DFT results

Calculations on Sn3SiC4 (Amm2) (Ima2 ordering) with MACE-MPA-0 (machine-learned potential) yield an enthalpy of formation of 0.53 eV atom⁻¹.

Calculations on Na2Ge2Se5 (Cmcm) (-2.4% [010] uniaxial strain, lateral dimensions fixed) with HSE06 yield a calculated lowest direct bandgap of 2.570 eV.

Calculations on Cd2SnZnO4 (Amm2) with r²SCAN+D3(BJ) yield a calculated band gap of 0.55 eV.

Calculations on HgZnTe2 (P63mc) with PBEsol yield an elastic modulus C44 of 15.54 GPa, a VRH Poisson's ratio of 0.328, a polycrystalline longitudinal sound velocity of 3.123 km s⁻¹, a vt (polycrystal) of 1.581 km s⁻¹ and a θD from elastic constants of 167.8 K.

With PBEsol, we obtain for HgCdO2 (R3m) (remark: without LO-TO splitting) a highest optical phonon frequency at Γ of 446 1/cm.

With rev-vdW-DF2, we obtain for GaSiN2 (P63/mmc) (remark: doubtful: it includes the strain energy of another functional's geometry) an enthalpy of formation of 0.03 eV atom⁻¹.

Calculations on CoPd3Ni2 (Amm2) with r2SCAN yield an atomic volume of 13.2 A^3/atom.

Calculations on ZrRuSi2 (Pmc21) with PET-MAD-S 1.6 (machine-learned potential) yield a bulk modulus of 147 GPa.

Calculations on ZrTi3Si4 (Pm) with PBEsol yield a DOS within ~0.2 eV of EF of 0.302 states/eV per atom.

With PBEsol, we obtain for Au2ZnSiS4 (I-42m) (at 2 GPa) an electron effective mass m* of 0.09 m_e.

Calculations on Heusler CuRh2Sn with MACE-MPA-0 (machine-learned potential) yield an enthalpy of formation of -0.36 eV atom⁻¹.

Calculations on TaVMoO8 (Cm) with r2SCAN yield an electron effective mass m* of 1.22 m_e.

Calculations on orthorhombic NaH2N (uniaxial strain ∥ [001]: +3%) with PBEsol yield a lowest zone-center optical phonon frequency (negative if imaginary) of -48.17 1/cm, an average high-frequency dielectric constant of 2.612 and a n_avg (long-wavelength limit, mean over directions) of 1.616.

With r2SCAN, we obtain for Fe5Co2Pt2Ni (P4/mmm) a DOS within ~0.2 eV of EF of 0.591 states/eV per atom, a spin polarization around the Fermi energy of -55.05 % and a largest local magnetic moment (spin contribution) of 3.078 Bohr magnetons.

Calculations on YScAl2N4 (Cm) with LDA yield a calculated lowest direct bandgap of 1.642 eV.

With vdW-DF, we obtain for C5Si7 (P3m1) (at 4.5 GPa) a calculated band gap of 0.00 eV.

With HSE06@PBE, we obtain for Ba4P2FCl (C2/m) (+0.5% biaxial strain in the (010) plane) a calculated band gap of 1.78 eV.

With r2SCAN, we obtain for CaAu3 (I4/mmm) an enthalpy of formation of -0.56 eV atom⁻¹.

With GLLB-SC, we obtain for ZrSi2O6 (C222) (remark: doubtful) a directionally averaged hole effective mass (harmonic mean) of 2.479 m_e.

Calculations on Ga2B2N3P (Pmm2) (at the lattice parameters of Al2B2N3P) with r2SCAN yield a calculated lowest direct bandgap of 1.788 eV.

Calculations on wurtzite copper(I) chloride (P63mc) with PBEsol yield an atomic volume of 18.6 A^3/atom. Measurements on CuCl (P63mc) find a volume of 21.25 Å³/atom (diffraction).

With PET-MAD-S 1.6 (machine-learned potential), we obtain for Mg5S4Se (R3m) a VRH shear modulus G of 19.75 GPa, a Hill-averaged Young's modulus of 52.95 GPa, an elastic modulus C11 of 84.45 GPa, an elastic modulus C12 of 45.31 GPa, an elastic modulus C13 of 37.43 GPa and an elastic modulus C33 of 90.03 GPa.

With Stillinger-Weber (force field), we obtain for CdZnSSe (P3m1) (ε_biax = +2% in the (0001) plane) an atomic volume of 24.5 A^3/atom.

With PBE, we obtain for PbSi5Ge6 (P3m1) an enthalpy of formation of 0.13 eV atom⁻¹.